Computed values

We ran WC on Ga4Al2P3As3 (P-4m2) and found that its calculated band gap Eg is 1.15 eV.
When Sc2SnP (R-3m) is calculated with mBEEF, the N(E) within ~0.2 eV of EF is 0.348 states/eV per atom and the mean Fermi velocity ⟨vF⟩ is 5.299 10⁵ m/s.
We ran HSE on ordered Ga0.5Al0.5P0.25Sb0.5As0.25 (C2) and found that its calculated band gap Eg is 1.51 eV.
When ZrInSb2 (Amm2) is calculated with HSE, the N(E) within ~0.2 eV of EF is 0.245 states/eV per atom and the mean Fermi velocity ⟨vF⟩ is 8.495 10⁵ m/s.
We ran GGA-PBEsol on Nb8Ag intermetallic (I4/mmm) (under biaxial strain of +1% in the (001) plane, other dimensions fixed) and found that its softest optical mode frequency at q = 0 (negative if unstable) is 100.5 1/cm.
When lithium indium telluride (LiInTe2) (P-3m1) (uniaxially strained by -0.75% along [11-20]) is calculated with HSE (remark: without LO-TO splitting), the highest-frequency Γ mode without LO–TO splitting is 241 1/cm.
We ran r²SCAN on Sc5Co4Ni (P4/mmm) (+2.4% uniaxial strain along [100]) (remark: without LO-TO splitting) and found that its highest-frequency Γ mode without LO–TO splitting is 304 1/cm.
In the lab, Bi2WO6 (Pca21) at ambient pressure shows a volume of 13.53 Å³/atom (296 K, diffraction). When bismuth tungsten oxide (Bi2WO6) (Aea2) (at p = 4 GPa) is calculated with r²SCAN, the average volume per atom is 13.3 A^3/atom.
Experimentally, Ag3AuSe2 (I4132) has a formation enthalpy of -77.17 kJ/mol (powder, 298.15 K, EMF of solid-state galvanic cells). When Ag3AuSe2 (R32) is calculated with r2SCAN-L (remark: doubtful: it includes the strain energy of another functional's geometry), the E_form is -0.10 eV/atom.
When MgZn2SSe2 (I-4m2) is calculated with N12-SX, the calculated Eg^dir is 3.217 eV.
We ran GGA-PBEsol on Al2GaB6 (R-3m) and found that its softest optical mode frequency at q = 0 (negative if unstable) is 156.4 1/cm.
When ordered CsAuSe1.5S0.5 (Amm2) is calculated with GGA-PBEsol, the vt (polycrystal) is 1.340 km/s and the Debye temperature from elastic constants is 142.2 K.
When Cd2HgS2Te (Imm2) (+1.5% biaxial strain in the (010) plane) is calculated with HSE, the calculated Eg^dir is 0.903 eV, the total energy per atom referenced to zero strain is 3.365 meV per atom and the ⟨σ∥⟩ (tension positive) is 1.255 GPa.
When SeF6 (Im-3m) (at 8 GPa) is calculated with HSE06+D3, the lattice constant a is 5.559 Å, the density is 3.731 g cm⁻³, the avg. NN distance rNN is 1.680 Å and the mean distance d_avg of the 6 nearest atoms from the Se site is 1.680 Å.
We ran GGA-PBEsol on Ga3Al4P6As (R3m) and found that its electron band mass is 0.34 m₀.
We ran DFT-LDA on BaMg2AuAg intermetallic (Fmm2) and found that its average volume per atom is 24.1 A^3/atom.